compound; space group; functional; result; observed
C5H2Br2S3; P21/c; HSE06; "theoretical E_g^dir 3.81 eV; theoretical fundamental gap including spin–orbit effects 3.75 eV"; -
Ac3Al5SnO14; P321; r2SCAN; "theoretical E_g^dir 4.60 eV; theoretical fundamental gap including spin–orbit effects 4.51 eV"; -
Pb1 Rb1 S4 Ta1; P21/m; HSE06; "theoretical E_g^dir 3.43 eV; theoretical fundamental gap including spin–orbit effects 3.04 eV; theoretical lowest direct bandgap including spin-orbit interaction 3.09 eV"; -
Am3 Cr4 La1 O12; Pm; HSE06; theoretical E_g^dir 2.81 eV; -
S3 Sr1 Te1; P212121; r²SCAN+rVV10; "theoretical E_g^dir 1.89 eV; theoretical fundamental gap including spin–orbit effects 1.52 eV"; -
C4H8F2O6Pb2S2; C2/c; HSE06; "theoretical E_g^dir 5.92 eV; theoretical fundamental gap including spin–orbit effects 5.32 eV; theoretical lowest direct bandgap including spin-orbit interaction 5.37 eV"; -
Ce1 Cr1 N6 P2; C2/c; HSE06; theoretical E_g^dir 0.62 eV; -
C22H34CoN2O20Zn; P-1; HSE06; theoretical E_g^dir 4.32 eV; -
Au1 Cs2 O2; I4/mmm; HSE06; theoretical E_g^dir 1.70 eV; -
Ce1 I6 Mn1; P-31m; HSE06; "theoretical E_g^dir 1.57 eV; theoretical fundamental gap including spin–orbit effects 1.36 eV"; -
Ba1 F6 K1 Ti1; C2/c; r²SCAN+U; theoretical E_g^dir 2.00 eV; -
Br2 Cl4 Rb2 Zr1; I4/mmm; HSE06; "theoretical E_g^dir 4.25 eV; theoretical fundamental gap including spin–orbit effects 4.12 eV; theoretical lowest direct bandgap including spin-orbit interaction 4.12 eV"; Br2 Cl4 Rb2 Zr1 (alloy, Fm-3m): optical gap = 3.78 eV (optical band gap)
ordered Ge0.25Si0.75; P-4m2; HSE06; "theoretical E_g^dir 1.20 eV; theoretical fundamental gap including spin–orbit effects 0.89 eV"; -
Ag3 Cs1 Se4 Zr1; P-43m; HSE06; "theoretical E_g^dir 2.90 eV; theoretical fundamental gap including spin–orbit effects 2.07 eV"; -
Hf3 Li14 O14 Rb2; Immm; HSE06; "theoretical E_g^dir 6.41 eV; theoretical fundamental gap including spin–orbit effects 6.35 eV; theoretical lowest direct bandgap including spin-orbit interaction 6.40 eV"; -
Ce1 F8 Sr2; I-42m; HSE06; "theoretical E_g^dir 4.97 eV; theoretical fundamental gap including spin–orbit effects 4.84 eV; theoretical lowest direct bandgap including spin-orbit interaction 4.84 eV"; -